Simulation summary

Task: estimate the GGA-PBEsol result for TaNbRu2 (P4/mmm).
Answer: volume 16 Å³/atom

Q: What does HSE06 hybrid DFT give for Ba2WO5 (C2/c)?
A: The volume is 16 Å³/atom.

Task: estimate the DFT-LDA result for InAl2N3 (indium aluminum nitride) (P3m1, No. 156) (P = 3 GPa).
Answer: volume 12 Å³/atom

Task: estimate the MACE-MPA-0+D3(BJ) (machine-learned potential) result for SnHgZn3S3Te2 (Cm).
Answer: volume 26 Å³/atom

Task: estimate the GGA-PBEsol result for the Pt-Zn compound Pt5Zn (P4/mmm, No. 123).
Answer: volume 15 Å³/atom

Task: estimate the vdW-DF-C09 result for ScGaAlN3 (P3m1) (+0.75% biaxial strain in the (0001) plane).
Answer: volume 10 Å³/atom

Task: estimate the HSE06 hybrid DFT result for IrSnTe4 (iridium tin telluride) (P-1, No. 2).
Answer: volume 28 Å³/atom

Task: estimate the PET-OMat-S (machine-learned potential) result for Mg3Zn2O5 (magnesium zinc oxide) (Immm, No. 71) (P = 6 GPa).
Answer: volume 10 Å³/atom

Task: estimate the GFN1-xTB (tight binding) result for Si3GeSn2 (I-4m2, No. 119) ((001) biaxial strain, ε = +2%).
Answer: volume 26 Å³/atom

Q: What does r2SCAN+SOC give for chalcopyrite CuTlTe2 ((001) biaxial strain, ε = -0.5%)?
A: The volume is 31 Å³/atom.

Task: estimate the SevenNet-l3i5 (machine-learned potential) result for K2H2SSe (Pm, No. 6).
Answer: volume 25 Å³/atom

Q: What does r2SCAN+SOC give for Rb2MgCdF6 (rubidium magnesium cadmium fluoride) (Fm-3m, No. 225) ((001) biaxial strain, ε = +1.5%)?
A: The volume is 15 Å³/atom.

Task: estimate the PET-MAD-S 1.6 (machine-learned potential) result for BaSrAg2P2 (barium strontium silver phosphide) (P-3m1, No. 164) ((0001) biaxial strain, ε = -1.2%).
Answer: volume 24 Å³/atom

Task: estimate the SOGGA11 result for Al6P5As (P-4m2, No. 115) (-1.6% axial strain in the [001] direction).
Answer: volume 21 Å³/atom

Q: What does DFT-LDA give for SrPdAs (strontium palladium arsenide) (P6_3/mmc, No. 194)?
A: The volume is 22 Å³/atom.

Task: estimate the PET-OMat-S (machine-learned potential) result for B2 NiMn (Pm-3m) (+4.5% uniaxial strain along [001]).
Answer: volume 12 Å³/atom
In the lab, unstrained NiMn (Pm-3m) shows a volume of 13.23 Å³/atom (diffraction).

Task: estimate the GGA-PBEsol result for orthorhombic CdTiO3 (Pnma, No. 62).
Answer: volume 11 Å³/atom
Experiment gives CdTiO3 (Pna21) a volume of 11.03 Å³/atom (diffraction).

Q: What does r2SCAN meta-GGA give for the Ta-V-Pd compound TaV2Pd2 (Fmmm, No. 69)?
A: The volume is 15 Å³/atom.

Task: estimate the GGA-PBEsol result for the Nb-Cu-Rh-Al compound NbCuRhAl (P4mm, No. 99).
Answer: volume 14 Å³/atom

Q: What does PBEsol+SOC give for Mg5SeTe4 (I-4m2) (-1% biaxial strain in the (001) plane)?
A: The volume is 32 Å³/atom.

Q: What does HSE06 hybrid DFT give for the Au-In-Sn compound Au2In3Sn (P-4m2, No. 115)?
A: The volume is 24 Å³/atom.

Task: estimate the SCAN+rVV10 result for LiNiBr4 (lithium nickel bromide) (I-4, No. 82) (remark: not the ground state; doubtful: it relaxed to a cell whose proportions differ from the given one's by over 8%).
Answer: volume 28 Å³/atom

Task: estimate the HSE06 hybrid DFT result for the Mo-Al-Pt compound Mo4AlPt3 (Amm2, No. 38).
Answer: volume 15 Å³/atom

Q: What does HSE06 hybrid DFT give for In2Al2P3As (P-4m2, No. 115) (+3% axial strain in the [110] direction)?
A: The volume is 24 Å³/atom.

Q: What does r2SCAN+D3(BJ) give for Pt2S2SeTe (Pm)?
A: The volume is 20 Å³/atom.

Q: What does optB88-vdW give for L10 FePt?
A: The volume is 14 Å³/atom.
Experimentally, FePt (P4/mmm) has a volume of 13.70 Å³/atom (diffraction).

Task: estimate the mBEEF result for the Sr-Mg-Zn-Ga compound SrMgZnGa2 (I-4m2, No. 119) ((110) biaxial strain, ε = +0.75%).
Answer: volume 22 Å³/atom

Task: estimate the r2SCAN+D3(BJ) result for HfZr3C4 (hafnium zirconium carbide) (Cmmm, No. 65).
Answer: volume 13 Å³/atom

Q: What does GAM give for CrCuSe4 (chromium copper selenide) (P2/m, No. 10)?
A: The volume is 24 Å³/atom.

Q: What does optB86b-vdW give for SrLaAg2Ge2 (strontium lanthanum silver germanide) (P-3m1, No. 164)?
A: The volume is 24 Å³/atom.

Q: What does rev-vdW-DF2 give for TeSe2 (C2/m, No. 12)?
A: The volume is 32 Å³/atom.

Task: estimate the HSE06 hybrid DFT result for Hf2GaC (R-3m) (+1.5% uniaxial strain along [11-20]).
Answer: volume 16 Å³/atom